{"compound": "InGaNAs(11-20) surface", "space_group": "P3m1", "system": "t_film = 5.7 Å", "method": "PBE", "conduction band minimum below the vacuum level [eV]": 4.69}
{"compound": "perovskite MgGeO3(100) surface", "space_group": "Pnma", "system": "t_film = 10.3 Å", "method": "PBEsol+D3(BJ)", "conduction band minimum below the vacuum level [eV]": 4.26}
{"compound": "Cd2Hg2S3Se(11-20) surface", "space_group": "P3m1", "system": "t_film = 6.4 Å", "method": "PBE", "conduction band minimum below the vacuum level [eV]": 4.33}
{"compound": "LiBeAs", "system": "(100)-oriented film, film thickness ~9 Å, plane indexed on the ordered lattice", "method": "HSE06@PBE", "conduction band minimum below the vacuum level [eV]": 2.86}
{"compound": "ZrSSe", "space_group": "P3m1", "system": "sheet, 2 layers", "method": "HSE06@PBE", "remark": "doubtful", "conduction band minimum below the vacuum level [eV]": 4.82}
{"compound": "HfOS", "space_group": "P213", "system": "(001) surface, 8.4 Å film", "method": "HSE06@PBE", "conduction band minimum below the vacuum level [eV]": 2.46}
{"compound": "zinc-blende GaAs(110) surface", "system": "t_film = 8.0 Å", "method": "PBE+SOC", "conduction band minimum below the vacuum level [eV]": 3.80, "experiment": "electron affinity = 4.07 eV (single crystal, (110) face, photoelectric threshold minus gap)"}
{"compound": "Ge3SSeTe(010) surface", "space_group": "Cm", "system": "t_film = 4.0 Å", "method": "LDA", "conduction band minimum below the vacuum level [eV]": 4.15}
{"compound": "GaBSb2", "space_group": "R3m", "system": "(11-20) surface, 4.0 Å film", "method": "PBEsol", "conduction band minimum below the vacuum level [eV]": 4.15}
{"compound": "HfZr3S2Se4Te2", "system": "2D slab", "method": "optB88-vdW", "conduction band minimum below the vacuum level [eV]": 5.13}
{"compound": "AlGaPAs(010) surface", "space_group": "Pmc21", "system": "t_film = 20.4 Å", "method": "PBEsol", "conduction band minimum below the vacuum level [eV]": 4.23}
{"compound": "chalcopyrite CdSnAs2(110) surface", "system": "t_film = 8.6 Å", "method": "PBE+D3", "conduction band minimum below the vacuum level [eV]": 4.13, "experiment": "CdSnAs2 (I-42d): electron affinity = 4.9 eV"}
{"compound": "SnSi3(10-10) surface", "space_group": "P-3m1", "system": "H-passivated thin film, t = 3.5 Å", "method": "PBE", "conduction band minimum below the vacuum level [eV]": 3.57}
{"compound": "Ta2O5(010) surface", "space_group": "Pmmn", "system": "t_film = 19.7 Å", "method": "PBE", "conduction band minimum below the vacuum level [eV]": 4.53, "experiment": "Ta2O5 (phase not stated): electron affinity = 3.3 eV"}
{"compound": "CaTe", "system": "(110) film, about 9 Å thick", "method": "PBEsol", "conduction band minimum below the vacuum level [eV]": 2.94}
{"compound": "AlIn5TeSe3S2", "system": "2D slab", "method": "LDA", "remark": "doubtful", "conduction band minimum below the vacuum level [eV]": 4.61}
{"compound": "α-GeS", "system": "2D slab, 1-layer-thick film", "method": "rev-vdW-DF2", "conduction band minimum below the vacuum level [eV]": 3.57, "experiment": "GeS (Pnma): electron affinity = 4.11 eV (photoemission ionisation energy minus band gap)"}
{"compound": "SnPtSe4", "space_group": "C2/m", "system": "sheet, 2 layers", "method": "PBE+rVV10L", "conduction band minimum below the vacuum level [eV]": 4.84}
{"compound": "scrutinyite-type SnO2(001) surface", "system": "t_film = 10.6 Å", "method": "LDA", "conduction band minimum below the vacuum level [eV]": 7.00, "experiment": "SnO2 (P42/mnm): electron affinity = 4.8 eV"}
{"compound": "Te-I(0001) surface", "system": "t_film = 6.0 Å", "method": "PBEsol", "conduction band minimum below the vacuum level [eV]": 4.88, "experiment": "Te (P3121): electron affinity = 4.6 eV"}
{"compound": "skippenite (Bi2Se2Te)", "system": "2D slab, thickness of 2 layers", "method": "PBE+D3(BJ)", "conduction band minimum below the vacuum level [eV]": 4.79}
{"compound": "rhombohedral WS2", "system": "2D slab, thickness of 3 layers", "method": "HSE06", "remark": "doubtful", "conduction band minimum below the vacuum level [eV]": 3.70}
{"compound": "HfSnO4(100) surface", "space_group": "Cmmm", "system": "t_film = 10.2 Å", "method": "r2SCAN", "conduction band minimum below the vacuum level [eV]": 5.87}
{"compound": "GaPO4(100) surface", "space_group": "I-4", "system": "t_film = 7.4 Å", "method": "r2SCAN", "conduction band minimum below the vacuum level [eV]": 5.19}
{"compound": "LuOF(0001) surface", "space_group": "R-3m", "system": "t_film = 12.4 Å", "method": "PBEsol", "conduction band minimum below the vacuum level [eV]": 2.09}
{"compound": "Mg3STe2", "space_group": "P3m1", "system": "(11-20) surface, 10.9 Å film", "method": "HSE06@PBE", "conduction band minimum below the vacuum level [eV]": 3.07}
{"compound": "HfSiO4", "space_group": "I41/amd", "system": "(110) surface, 9.4 Å film", "method": "r2SCAN", "conduction band minimum below the vacuum level [eV]": 3.14}
{"compound": "chalcopyrite CdGeAs2(110) surface", "system": "t_film = 8.4 Å", "method": "HSE06+D3(BJ)", "conduction band minimum below the vacuum level [eV]": 4.20}
{"compound": "InAl2P2As(11-20) surface", "space_group": "P3m1", "system": "t_film = 8.0 Å", "method": "PBEsol", "conduction band minimum below the vacuum level [eV]": 4.23}
{"compound": "GaAlN2(100) surface", "space_group": "Pmn21", "system": "t_film = 4.8 Å", "method": "revPBE+D3(BJ)", "conduction band minimum below the vacuum level [eV]": 3.70}
{"compound": "TiSiO4(010) surface", "space_group": "Pmn21", "system": "t_film = 9.0 Å", "method": "PBE", "conduction band minimum below the vacuum level [eV]": 4.68}
{"compound": "zinc-blende AlP(110) surface", "system": "t_film = 3.9 Å", "method": "LDA", "conduction band minimum below the vacuum level [eV]": 4.01}